Within BLYP, Fe4P12Pr (space group Im-3, no. 204) is found to have a unit cell dimension a of 7.992 Å. Experimentally, Fe4P12Pr (Im-3) has a = 7.815 Å (X-ray diffraction). CsGdCdSe3 (space group Cmcm) was studied in r2SCAN+D4, where its unit cell dimension a equals 4.295 Å, its length of lattice vector b equals 15.952 Å and its c equals 11.194 Å. In the lab, CsGdCdSe3 (Cmcm) shows a = 4.278, b = 15.832, c = 11.155 Å (153 K, diffraction, on the paper's own axes). monazite europium orthophosphate was studied in PBE, where its unit cell dimension a equals 6.436 Å, its length of lattice vector b equals 7.008 Å, its c equals 8.145 Å and its β equals 125.87 degrees. Experiment gives EuPO4 (P21/c) b = 6.864 Å (powder X-ray diffraction, on the paper's own axes). BaHgSe2 (space group Pmc21) was studied in HSE06+D3, where its unit cell dimension a equals 4.304 Å, its length of lattice vector b equals 14.733 Å and its c equals 7.521 Å. In the lab, BaHgSe2 (Pmc21) shows a = 4.358, b = 14.881, c = 7.59 Å (153 K, diffraction, on the paper's own axes). BaEu2ZnO5 (space group Pnma) was studied in HSE06+D3, where its unit cell dimension a equals 12.382 Å, its length of lattice vector b equals 5.719 Å and its c equals 7.106 Å. Experiment gives it a = 7.179, b = 12.536, c = 5.791 Å (orthorhombic green phase (BaY2CuO5 type), (Pbnm setting, x-ray powder Rietveld refinement, on the paper's own axes). ThSi2-type BaGe2 (space group I41/amd) was studied in r2SCAN+D3, where its unit cell dimension a equals 4.759 Å and its c equals 14.650 Å. As measured, it has a = 4.755, c = 14.731 Å (diffraction). Within MS2, bcc molybdenum is found to have a unit cell dimension a of 3.141 Å. Experimentally, it has a = 3.15 Å. Within r2SCAN, 3R-zirconium(II) chloride (space group R3m, no. 160) is found to have a unit cell dimension a of 3.405 Å and a c of 20.221 Å. Experimentally, it has a = 3.382, c = 19.378 Å (3-layer polytype, single crystal, single-crystal X-ray diffraction). Within vdW-DF2, Pd(IO3)2 (space group Pbca) is found to have a unit cell dimension a of 5.987 Å, a length of lattice vector b of 6.341 Å and a c of 15.561 Å. As measured, it has a = 5.839, b = 6.037, c = 15.071 Å (293 K, diffraction, on the paper's own axes). CsCl-type RhY was studied in r2SCAN0, where its unit cell dimension a equals 3.414 Å. Measurements on RhY (Pm-3m) find a = 3.41 Å (CsCl type, 298 K). Within r2SCAN, MgB4 (space group Pnma) is found to have a unit cell dimension a of 5.484 Å, a length of lattice vector b of 4.380 Å and a c of 7.398 Å. When it is measured, a = 5.464, b = 4.428, c = 7.472 Å (diffraction, on the paper's own axes). Within LAK, BiCdO2Cl (space group P21/m) is found to have a unit cell dimension a of 6.259 Å, a length of lattice vector b of 4.199 Å, a c of 7.698 Å and a β of 100.73 degrees. Experimentally, it has a = 7.588, b = 4.14, c = 6.059 Å (293 K, powder X-ray diffraction, on the paper's own axes). chromous fluoride (space group P2_1/c, no. 14) was studied in RPBE, where its unit cell dimension a equals 3.997 Å, its length of lattice vector b equals 4.813 Å, its c equals 5.575 Å and its β equals 118.47 degrees. In experiments on CrF2 (P21/c), a = 3.505 Å (diffraction cell quoted from ICSD 31827, on the paper's own axes). Within r2SCAN+D4, potassium tetrasilicate (space group P6_3/m, no. 176) is found to have a unit cell dimension a of 6.591 Å and a c of 9.518 Å. Experimentally, it has a = 6.612, c = 9.51 Å (high-pressure phase K2SiSi3O9). 3C-carborundum was studied in rev-vdW-DF2, where its unit cell dimension a equals 4.373 Å. Measurements on it find a = 4.36 Å (β (cubic)). La2S5Zr (space group Pnma, no. 62) was studied in HSE06, where its unit cell dimension a equals 11.562 Å, its length of lattice vector b equals 8.178 Å and its c equals 7.417 Å. In the lab, it shows a = 11.478, b = 8.201, c = 7.38 Å (100 K, diffraction, on the paper's own axes). Li2In2SiS6 (space group Cc) was studied in optB88-vdW, where its unit cell dimension a equals 12.174 Å, its length of lattice vector b equals 7.019 Å, its c equals 12.175 Å and its β equals 110.35 degrees. In experiments on it, a = 12.074, b = 7.022, c = 12.08 Å (single crystal, 296 K, single-crystal diffraction, on the paper's own axes). D024 Pd3Ti was studied in HSE06, where its unit cell dimension a equals 5.496 Å and its c equals 8.971 Å. In experiments on it, a = 5.49, c = 8.98 Å (DO24). Within r2SCAN, Cs2CuNbSe4 (space group Fddd, no. 70) is found to have a unit cell dimension a of 5.794 Å, a length of lattice vector b of 14.748 Å and a c of 25.808 Å. When it is measured, a = 5.804, b = 14.486, c = 25.418 Å (293 K, X-ray diffraction, on the paper's own axes). Within PBE, chalcopyrite CdGeP2 (space group I-42d) is found to have a unit cell dimension a of 5.801 Å and a c of 10.979 Å. When CdGeP2 (I-42d) is measured, a = 5.741, c = 10.775 Å. Within HSE06, gold monoselenide (space group C2/m, no. 12) is found to have a unit cell dimension a of 9.786 Å, a length of lattice vector b of 3.685 Å, a c of 6.366 Å and a β of 102.18 degrees. As measured, it has a = 8.363 Å (powder X-ray diffraction, on the paper's own axes). Within PBEsol, InLa4S9Sb (space group P4_12_12, no. 92) is found to have a unit cell dimension a of 10.170 Å and a c of 28.055 Å. Experimentally, it has a = 10.273, c = 28.312 Å (293 K, diffraction). Within r2SCAN, 1T-chromium ditelluride (space group P-3m1, no. 164) is found to have a unit cell dimension a of 3.855 Å and a c of 6.247 Å. Experimentally, it has a = 3.79, c = 6.1 Å (1T, quoted from earlier experiment). Within B3LYP, argyrodite Ag8GeS6 (remark: it relaxed far from the starting structure) is found to have a unit cell dimension a of 15.578 Å, a length of lattice vector b of 7.861 Å and a c of 11.002 Å. Experiment gives it a = 15.149, b = 7.476, c = 10.589 Å (diffraction, on the paper's own axes).